Compound	Symmetry	Case	Theory	Remark	Result	experiment
Fe2AlSi2	P-3m1	-	optB86b-vdW	-	mean density of states in a window of roughly ±0.2 eV centred on E_F 0.907 states/eV per atom	-
Sc6SiGeC2	Fm-3m	under biaxial strain of +1.6% in the (001) plane, other dimensions fixed	SCAN	-	computed bandgap 0.00 eV	-
AlZnCa	C2/m	-	PET-MAD-S 1.6 (machine-learned potential)	-	wavenumber of the lowest-lying optical phonon at the Brillouin zone centre (negative if imaginary) 109.7 1/cm	-
PoO2	Fm-3m	under biaxial strain of +3% in the (001) plane, other dimensions fixed	HISS+SOC	without LO-TO splitting	highest optical phonon frequency at Γ 469 1/cm	-
Li3PSe4	Pmn21	at 1.5 GPa	GW (G0W0 from HSE06)	-	computed minimum direct energy gap 3.775 eV	-
GeBi2Te4	R-3m	+1.5% uniaxial strain along [1-100], other dimensions held	DFT-HSE06	-	computed bandgap 1.03 eV	unstrained GeBi2Te4 (R-3m): band gap = 0.2 eV
CuNiSi4	R-3m	-	RPA@r²SCAN	-	ΔH_f 0.06 eV/atom	-
Sr4GeSeI2	P2/m	on the lattice of Sr4GeTeI2	PET-OMat-S (machine-learned potential)	without LO-TO splitting	highest optical phonon frequency at Γ 155 1/cm	-